Computed values

Compound & Symmetry & System & measured & Method & Calculated E_g^dir [eV] \\
\hline
anti-CdCl2-type Cs2O & R-3m & - & smallest direct gap = 2.2 eV (powder, 4.2 K, optical absorption) & PBE0 & 3.305 \\
SnGe2Te3 & No. 164 & - & - & HSE & 0.270 \\
Ba2ZrTiO6 & No. 225 & +1% uniaxial strain along [001] & - & GW (G0W0 from PBE) & 3.869 \\
Al2InGaO6 & No. 164 & on the lattice of Sc2InGaO6 & - & GGA-PBEsol & 1.626 \\
Zn2AsI & No. 160 & +2% biaxial strain in the (0001) plane, other dimensions held & - & HSE06@PBE & 1.124 \\
Cs2SrSnCl6 & No. 123 & - & - & GGA-PBEsol & 1.495 \\
Na3BrI2 & P4/mmm & - & - & r²SCAN & 3.310 \\
B1 LiCl & - & - & band gap = 9.5 eV (rock-salt, approximate) & HSE06@PBE & 7.764 \\